Within DFT-HSE06, beta-SnSe (Cmcm) is found to have a calculated bandgap energy of 0.5 eV. In the lab, SnSe (orthorhombic Pnma layered) shows a band gap of 0.83 eV (295 K, near-infrared absorption spectroscopy).